Calculated properties

| Crystal | Space group | expt. | Method | Remark | Net magnetic moment [μB/atom] |
|---|---|---|---|---|---|
| NaCa2Ru3O9 | P-3c1 | - | r²SCAN | the magnetic order is undecided | 0.47 |
| orthorhombic GdNi | Cmcm | saturation moment per atom = 3.6 μB (orthorhombic CrB type, earlier magnetization measurement) | GGA-PBE | - | 0.00 |
| tetragonal K9Te | P4/nmm | - | r²SCAN | - | 0.00 |
| VSi | I41/amd | - | GGA-PBE | - | 0.00 |
| rhombohedral Sc2Be2P | R-3m | - | r²SCAN | - | 0.00 |
| orthorhombic AmCrB4 | Cmmm | - | r²SCAN | - | 0.00 |
| tetragonal RbHg2F6 | P4/m | - | r²SCAN | - | 0.00 |
| trigonal thallium hexafluorogermanate | P-3m1 | - | PBE0 | - | 0.00 |
| orthorhombic europium oxyhydroxide | Pmn2_1 | - | r²SCAN | - | 1.50 |
| monoclinic potassium hexafluorotantalate | P2/c | - | r²SCAN+rVV10 | - | 0.00 |
| tetragonal CeScMn4 | I-4m2 | - | r²SCAN | - | 0.08 |
| rhombohedral PtSnI6 | R3 | - | GGA-PBE | - | 0.00 |
| monoclinic RbAuO(O2) | C2/c | - | r²SCAN | - | 0.00 |
| trigonal TlZnBr4 | P-3 | - | r²SCAN+rVV10 | - | 0.00 |
| rhombohedral Tb2PdAl3 | R-3m | - | GGA-PBE | 4f moments left out | 0.00 |
| monoclinic KBeMnF6 | C2/c | - | r²SCAN | the magnetic order is undecided | 0.00 |